CaV2O(PO4)2 (Pnma): theory against experiment

### Volume
| source | value | notes |
|---|---|---|
| r2SCAN+U | 12.01 Å³/atom | calculated |
| lab | 11.91 Å³/atom | diffraction |